Computed values

Nb4AsP3 in C2, +1.5% biaxial strain in the (001) plane by r2SCAN → volume 17 Å³ per atom
Ag3Te4V in #215 by PET-OMat-S (machine-learned potential) → volume 35 Å³ per atom
Ag2CdGeS3Se in #8 by PBEsol → volume 23 Å³ per atom
CuPt-type In0.5Al0.5P, external pressure of 2 GPa by GFN1-xTB (tight binding) → volume 23 Å³ per atom
BN3Zr4 in #221 by OFR2 → volume 12 Å³ per atom
ordered In0.2Al0.6Ga0.2P0.2As0.8 in #8 by HSE06 → volume 23 Å³ per atom
Mn4BC in I422 by PBEsol → volume 8 Å³ per atom
Cs3Rb3Zn2HgTe3 in Imm2 by PET-OMat-S (machine-learned potential) → volume 44 Å³ per atom
As2BiSb in #160, ε_[1-100] = -1%, uniaxial by r²SCAN+D3(BJ) → volume 28 Å³ per atom
Zr2As in I4/mmm, at 8 GPa by SOGGA11 → volume 19 Å³ per atom
Rb4Se3S in P3m1 by LDA → volume 33 Å³ per atom
rock-salt lead(II) selenide, -0.5% (110) biaxial strain by vdW-DF-cx → volume 29 Å³ per atom [experiment: unstrained PbSe (Fm-3m): volume 28.67 Å³/atom (298 K, diffraction)]
GaP3 in #166 by GFN1-xTB (tight binding) → volume 18 Å³ per atom
CHf3N3Ti in #38 by r²SCAN+D3(BJ)-ATM → volume 11 Å³ per atom
magnesium telluride in #166, ε_[11-20] = +1%, uniaxial by vdW-DF → volume 36 Å³ per atom [experiment: unstrained MgTe (P63mc): volume 32.42 Å³/atom (diffraction)]
BaCu4Pt2 in #139 by SCAN → volume 16 Å³ per atom
ordered Sn0.5Ge0.5O2 in #119, -2.4% (001) biaxial strain by rigid-ion Morse (force field) → volume 11 Å³ per atom
AlN7Sc6 in #71, -1.6% (001) biaxial strain by PBEsol → volume 11 Å³ per atom
SrAg2GaGe in Imm2 by PBEsol → volume 21 Å³ per atom
ordered Mg0.5Hg0.25Zn0.25S in #156, external pressure of 2 GPa by HISS → volume 22 Å³ per atom
Fe2MgO3 in #12, external pressure of 4.5 GPa by r²SCAN+rVV10 (remark: not the ground state) → volume 9 Å³ per atom
Fr2BaSrF6 in Fm-3m by PET-MAD-S 1.6 (machine-learned potential) → volume 24 Å³ per atom
LuO8PSbY in #119 by r2SCAN → volume 13 Å³ per atom
CuGaInNaTe4 in #82 by PBEsol → volume 32 Å³ per atom
Ga4Al4P3As5 in Cm by r²SCAN+D3(BJ)-ATM → volume 22 Å³ per atom
ordered Sn0.2Ge0.4Si0.4 in #44 by r²SCAN-L → volume 24 Å³ per atom
AlB2N3 in #115, +1% (001) biaxial strain by PET-OMAD-S (machine-learned potential) → volume 7 Å³ per atom
C6Ca2MgN6O6 in #148 by r2SCAN → volume 10 Å³ per atom
Ni2CuSn in P63/mmc by LDA → volume 13 Å³ per atom [experiment: Ni2CuSn (Fm-3m): volume 13.05 Å³/atom (diffraction)]
SSeW in #187 by GFN1-xTB (tight binding) (remark: doubtful: it relaxed to a cell whose proportions differ from the given one's by over 8%) → volume 18 Å³ per atom
CuO8PtRu2 in #71 by LDA → volume 10 Å³ per atom
H2HfSe in #166 by HSE06+D3(BJ) → volume 12 Å³ per atom